[r2SCAN meta-GGA] orthorhombic beryllium copper oxide (Be3CuO4) (space group Amm2), N incorporated on the O sublattice (next to 4 Be), 1 in 16 (remark: doubtful: it includes the strain energy of another functional's geometry): substitution energy = 5.62 eV
[GGA-PBEsol] diamond cubic Si (space group Fd-3m), neutral O interstitial, 32-atom cell: calculated widest gap near the Fermi level = 0.443 eV, calculated gap between filled and empty levels = 0.443 eV [measured: undoped Si (diamond structure, Fd-3m): band gap = 1.12 eV]
[GGA-PBE] rhombohedral Li2ZrTeO6 (space group R3), neutral missing Zr atom, 40-atom cell, from the pure elements: formation energy = 15.61 eV
[GGA-PBEsol] FeNiB (space group Fmmm), (110) surface, 7.1 Å film: surface energy = 2.75 J/m²
[PET-OMAD-S (machine-learned potential)] ScTiCN (space group R3m): shear modulus (Hill average) = 164.9 GPa, Young's modulus (Hill average) = 393.7 GPa, elastic constant C11 = 425.7 GPa, elastic constant C12 = 104.5 GPa, elastic constant C13 = 108.2 GPa, elastic constant C33 = 433.4 GPa
[GGA-PBE] orthorhombic InGaPAs (space group Pmm2), Zn incorporated on the In sublattice, 1 in 8: calculated gap between filled and empty levels = 0.000 eV
[GGA-PBEsol] monoclinic GeSi2N4 (space group P2_1/m), B incorporated on the Si sublattice (site 1 of 2), 1 in 8 (remark: doubtful: the moment doesn't fit the electron count, so bands are partly filled on this k-mesh): net spin moment of the cell = 0.738 μB, largest spin moment on one atom = 0.149 μB
[GGA-PBEsol] hcp Fe, (0001) surface, 3.8 Å film (remark: doubtful): mean distance to the nearest neighbour = 2.270 Å, distance between the film's outermost nuclei = 1.786 Å, shortest distance between two atoms = 2.270 Å
[r2SCAN meta-GGA] monoclinic barium tantalum titanium oxide (Ba3TaTi2O9) (space group P2/m): density of states within about 0.4 eV of the Fermi level = 0.195 states/eV per atom
[GGA-PBE] beta-Si3N4 (space group P6_3/m), (0001) surface, 4.4 Å film: ionization potential = 5.84 eV
[r2SCAN meta-GGA] trigonal gallium aluminum nitride (GaAl2N3) (space group P-3m1), (11-20) surface, 8.7 Å film: calculated band gap = 0.87 eV [measured: GaAl2N3 (alloy, P63mc): band gap = 4.87 eV (film, optical transmittance and reflectance)]
[GGA-PBEsol] trigonal hafnium titanium nitride (HfTi2N3) (space group P-3m1), vanadium incorporated on the Ti sublattice, 1 in 8: substitution energy = 1.60 eV